First-principles data

Within GGA-PBE, RuCoNi2 (Cc) (+2.4% uniaxial strain along [100]) is found to have a DOS near EF (about ±0.2 eV) of 1.444 states/eV per atom, a degree of spin polarisation around EF of -32.85 %, a largest local spin magnetic moment μ_spin of 1.641 μ_B, an energy difference ΔE with respect to the unstrained lattice of 5.217 meV/atom and a stress along the uniaxial loading direction (positive for tension) of 5.954 GPa.
Within PW91, Zn3PSb (#25) is found to have a DOS near EF (about ±0.2 eV) of 0.169 states/eV per atom.
Within GGA-PBEsol, hcp iridium (#194) is found to have a DOS near EF (about ±0.2 eV) of 1.142 states/eV per atom and an avg. Fermi velocity vF of 5.712 10⁵ m/s.
In the lab, Mn3Sn (P63/mmc) shows an ordered moment of 3 μB (for Mn, by neutron diffraction). Within LAK, Mn3Sn (#194) (spins ferromagnetic) is found to have a DOS near EF (about ±0.2 eV) of 0.731 states/eV per atom, a degree of spin polarisation around EF of -54.82 % and a largest local spin magnetic moment μ_spin of 3.960 μ_B.
Within GGA-PBE, HfVO4 (#65) is found to have a DOS near EF (about ±0.2 eV) of 0.500 states/eV per atom, a degree of spin polarisation around EF of 100 % and a largest local spin magnetic moment μ_spin of 1.028 μ_B.
Ni3In2Bi2 (#12) (+1.2% biaxial strain in the (010) plane) was studied in GGA-PBE, where its DOS near EF (about ±0.2 eV) equals 0.486 states/eV per atom.
Within r²SCAN+rVV10, ε-tantalum mononitride (#189) (-1.5% biaxial strain in the (10-10) plane) is found to have a DOS near EF (about ±0.2 eV) of 0.084 states/eV per atom.
ZrAlN (#157) was studied in GGA-PBE, where its DOS near EF (about ±0.2 eV) equals 0.422 states/eV per atom.
Within GGA-PBEsol, Ag3Cu2NiIn2 (#38) is found to have a DOS near EF (about ±0.2 eV) of 0.366 states/eV per atom.
MoVTe4 (P-6m2) (+1.5% biaxial strain in the (0001) plane, other dimensions held) was studied in rev-vdW-DF2, where its DOS near EF (about ±0.2 eV) equals 0.288 states/eV per atom, its degree of spin polarisation around EF equals -36.04 %, its largest local spin magnetic moment μ_spin equals 0.892 μ_B, its energy difference ΔE with respect to the unstrained lattice equals 4.790 meV/atom and its direction-averaged in-plane stress σip (positive for tension) equals 2.000 GPa.
CoPtPdNi (#99) was studied in SCAN, where its DOS near EF (about ±0.2 eV) equals 0.976 states/eV per atom, its avg. Fermi velocity vF equals 3.688 10⁵ m/s, its degree of spin polarisation around EF equals -70.25 % and its largest local spin magnetic moment μ_spin equals 2.189 μ_B.
PbGe (#119) was studied in GGA-PBE, where its DOS near EF (about ±0.2 eV) equals 0.540 states/eV per atom and its avg. Fermi velocity vF equals 11.30 10⁵ m/s.